Simulation summary

r2SCAN+rVV10 gives Ba2BiTe4 [C2/m] a mean atomic volume of 37.1 A^3/atom.
Experiment gives Li2CaHfF8 (I-4) a volume of 11.43 Å³/atom (diffraction). r2SCAN meta-GGA gives Li₂CaHfF₈ [I-4, No. 82] a mean atomic volume of 11.3 A^3/atom.